Formula, Symmetry, Case, Functional, Remark, Result, observed
hexagonal BaCoO3, -, -, r²SCAN, -, density of states within about 0.2 eV of the Fermi energy 0.435 states/eV per atom; spin polarization near E_F -100 %; max. atomic spin moment m_s 0.819 Bohr magnetons, "ordered moment = 0.53 μB (hexagonal, chains of face-sharing CoO6 octahedra, for Co, neutron powder diffraction)"
SrTaNb2O6, Amm2, -, LAK, doubtful: it includes the strain energy of another functional's geometry, formation enthalpy -2.57 eV per atom, -
SnSi2CGe2, Imm2, "ε = +2.4% along [010], all other strain components zero", LDA, -, average nearest-neighbor distance 2.115 Å; shortest bond length from C to its first coordination sphere 1.891 Å; maximum first-shell C–neighbour separation r_max 1.891 Å, -
beta-Si3N4, P63/m, -2% isotropic strain within the (0001) plane, PET-OMat-S+D3(BJ) (machine-learned potential), -, energy relative to the unstrained structure 14.32 meV/atom; ⟨σ_∥⟩ (tension positive) -11.16 GPa, -
hexagonal InN, -, uniaxial [1-100] strain of +1.5%, GFN1-xTB (tight binding), -, energy relative to the unstrained structure 1.019 meV/atom; uniaxial tensile stress (negative in compression) 1.257 GPa, -
MnGeO4, Cmmm, +2% isotropic strain within the (001) plane, PET-OMat-S (machine-learned potential), -, volume per atom 10.0 Å^3/atom, -
AlPO4, P63mc, -1.2% biaxial strain in the (0001) plane, PBE, -, volume per atom 17.6 Å^3/atom, unstrained AlPO4 (P3121): volume = 12.86 Å³/atom (diffraction)
ordered GaP0.25As0.25Sb0.5, P1, "P1 chemical order, 54% hetero-pairs", LDA, -, formation enthalpy -0.23 eV per atom, -
Fe3PO4F3, R3, -, r²SCAN, -, max. atomic spin moment m_s 3.650 Bohr magnetons, -
MoReS4, P-6m2, -, rev-vdW-DF2, -, volume per atom 17.7 Å^3/atom, -
ReFeB8, C2/m, -, PET-OMat-S (machine-learned potential), without LO-TO splitting, top zone-centre optical mode 909 1/cm, -
KBiO2, R-3m, -, SevenNet-0 (machine-learned potential), -, volume per atom 18.0 Å^3/atom, KBiO2 (C2/c): volume = 18.92 Å³/atom (diffraction)
CaGa2Si2O8, P-3c1, -, rSCAN, doubtful: it includes the strain energy of another functional's geometry, formation enthalpy -2.79 eV per atom, -
Ag3CuCl2Br2, R-3m, under 4 GPa pressure, PBE0, -, calculated smallest direct gap 2.521 eV, -
AgSe2NbO7, Cmcm, -, vdW-DF-cx, -, volume per atom 13.7 Å^3/atom, "volume = 14.10 Å³/atom (293 K, diffraction)"
ordered In0.5Al0.5P0.5Sb0.5, R3m, -2.4% isotropic strain within the (0001) plane, PET-OMat-S (machine-learned potential), -, volume per atom 27.1 Å^3/atom, -
CuZnAlSb2, Pmmm, -, PET-MAD-S 1.6 (machine-learned potential), -, formation enthalpy 0.24 eV per atom, -
Ge3HfF10, Pmmm, -, mBJ, -, calculated energy band gap 3.76 eV, -
tetragonal WO3, P4/nmm, -, rSCAN, doubtful: it includes the strain energy of another functional's geometry, total-energy difference E − E_P1 -46.05 meV/atom, -
ordered WS0.5Se1.5, P-3m1, -, vdW-DF-C09, doubtful: it includes the strain energy of another functional's geometry, total energy with respect to the P3m1-ordered phase 0.758 meV/atom, -
FeMnPtNi, Pmmm, +1% biaxial strain in the (001) plane, PBE, -, density of states within about 0.4 eV of the Fermi energy 0.797 states/eV per atom; max. atomic spin moment m_s 3.552 Bohr magnetons, -
CuAlSiSe4, I-4, +1.5% isotropic strain within the (001) plane, PET-OMat-S (machine-learned potential), -, energy relative to the unstrained structure 1.971 meV/atom; ⟨σ_∥⟩ (tension positive) 0.893 GPa, -
In3AlSb4, Pm, -, LAK, -, volume per atom 35.7 Å^3/atom, -
ordered Mg0.25Hg0.25Zn0.5Te, P-4m2, uniaxial [100] strain of -2.25%, PBE, -, lattice parameter c 12.99 Å; mass density 5.592 g/cc; average nearest-neighbor distance 2.719 Å; shortest bond length from Zn to its first coordination sphere 2.675 Å; maximum first-shell Zn–neighbour separation r_max 2.701 Å; average lateral strain 0.656 %, -
YScIn2N4, C2, -, RPBE, doubtful: it includes the strain energy of another functional's geometry, formation enthalpy -0.55 eV per atom, -
InScO3, R3c, -, HSE06, -, calculated energy band gap 4.18 eV, -
Ca2Ag3Ga3, Pm, -1.5% isotropic strain within the (010) plane, PET-OMat-S (machine-learned potential), -, volume per atom 21.2 Å^3/atom, -
In2GeHfO7, Cm, -1.5% isotropic strain within the (001) plane, PBE, -, volume per atom 14.5 Å^3/atom, -
Mn6IrPt, P-6m2, +1% biaxial strain in the (0001) plane, LDA, -, Fermi-level density of states 0.734 states/eV per atom, -
ordered Mg0.8Zn0.2Se, C2/m, -, PBEsol, -, volume per atom 20.4 Å^3/atom, -
ordered Cd0.5Zn0.5Te, P3m1, -, PBEsol, -, hole eff. mass (directional harmonic avg.) 0.180 m₀, -
CoPt2Cu2, R3m, uniaxial [11-20] strain of -3%, PBEsol, -, lattice parameter c 31.82 Å; mass density 14.98 g/cc; average nearest-neighbor distance 2.544 Å; shortest bond length from Pt to its first coordination sphere 2.585 Å; maximum first-shell Pt–neighbour separation r_max 2.665 Å; average lateral strain 0.908 %, -